Crystal, Symmetry, Case, Theory, Remark, Cell volume per atom [A^3/atom], experiment
USb₂ (uranium diantimonide), P4/nmm, -, r2SCAN, -, 28.0, volume = 26.59 Å³/atom (diffraction)
PtGe4, P3121, -, SevenNet-0 (machine-learned potential), -, 18.6, -
ZrCo₃, Pm3̄m, -, PBEsol, -, 12.5, -
LaCoGe3, I4mm, -1% biaxial strain in the (001) plane, PET-OMat-S (machine-learned potential), -, 18.7, unstrained LaCoGe3 (I4mm): volume = 18.67 Å³/atom (diffraction)
Cs₂AlGaC₄O₁₂, P1̄, uniaxial strain ε = +1% along [100], r2SCAN, -, 13.5, -
InNbP₂O₈, C2/m, P = 9 GPa, PBEsol, -, 12.1, -
BaRu₂GeP, I4mm, -, r²SCAN-L, -, 20.7, -
Fe₂CoPt₃, Cmmm, P = 5 GPa, r2SCAN, -, 13.5, -
Y3CoC4, C2/m, -, r2SCAN, -, 14.4, -
La₂STeH₂, P3̄m1, uniaxial strain ε = +3% along [11̄00], PET-MAD-S 1.6+D3(BJ) (machine-learned potential), -, 20.5, -
C7H6FN3O4S2, P1, +1.2% biaxial strain in the (001) plane, rVV10, -, 11.2, -
Ta₅VRhSb, Pmm2, -, r²SCAN+rVV10, -, 17.1, -
TaNbCo₄Mo₂, P4̄m2, ε_biax = +0.5% in the (001) plane, r2SCAN, -, 13.4, -
MnGe₃SSe₃, Cm, -, PBEsol, not the ground state, 20.3, -
CdBe₂S₂Se, R3m, -, r²SCAN-L, -, 18.6, -
PuF₃ (plutonium(III) fluoride), P6₃/mmc, -, SevenNet-l3i5 (machine-learned potential), -, 13.4, -